First-principles data

| compound | space group | case | lab value | method | calculated Eg (direct) [eV] |
|---|---|---|---|---|---|
| magnesium strontium zinc oxide (MgSrZn₂O₄) | I-42m, no. 121 | - | - | DD-PBE0 | 3.804 |
| HgGaAlS3Se | P1 | -3% biaxial strain in the (010) plane | - | MS2 | 1.939 |
| indium aluminum nitride (InAlN₂) | P3m1, no. 156 | - | Al0.5In0.5N (alloy, wurtzite, P63mc): optical gap = 2.56 eV (film, sputtered on sapphire, degenerate n-type 10^20-10^21 cm-3, Burstein-Moss shifted) | MN15 | 3.718 |
| lead sulfide (PbS₂) | Pnnm, no. 58 | - | - | DFT (LDA) | 0.762 |
| yttrium vanadium oxide (YVO₄) | I4₁/amd, no. 141 | uniaxial ε_[001] = +1.5%, ε⊥ = 0 | unstrained YVO4 (zircon, I41/amd): band gap = 3.8 eV (single crystal, optical absorption and reflectance) | DFT (LDA) | 2.795 |
| BN | P-6m2, no. 187 | uniaxial strain ε = +1% along [0001] | BN (hexagonal (layered), P63/mmc): smallest direct gap = 6.42 eV (film, 300 K, photocurrent excitation spectroscopy) | DFT-HSE06 | 5.848 |
| POFCl₂ | P2₁/c, no. 14 | - | - | rVV10 | 4.774 |
| magnesium cadmium oxide (Mg₃CdO₄) | P-43m, no. 215 | in the unit cell of Mg₃ZnO₄ | - | WC | 2.321 |
| BiSbTe₅ | Cm, no. 8 | uniaxial ε_[010] = -3%, ε⊥ = 0 | - | evGW0@r²SCAN | 0.953 |
| AlBN₂ | Pmc2₁, no. 26 | under 2 GPa | - | DFT-HSE06 | 6.127 |
| Cd₅SeTe₄ | I-4, no. 82 | - | Cd5SeTe4 (alloy, F-43m): band gap = 1.43 eV (photoluminescence) | GW (G0W0 from r²SCAN) | 1.524 |
| cesium vanadium chloride (CsVCl₆) | F-43m, no. 216 | - | - | HSE12 | 2.574 |
| ScAg3As2O8 | C2/m | at 8 GPa | - | DFT-HSE06 | 2.938 |
| Al₃As₂Sb | P6₃mc, no. 186 | - | - | HISS | 1.732 |
| strontium tin sulfide (Sr₄SnS₅) | I4/mmm, no. 139 | - | - | DD-RSH-CAM | 1.360 |
| Cu2O | Pn-3m | - | band gap = 2.17 eV (0 K) | DFT-HSE06 | 2.082 |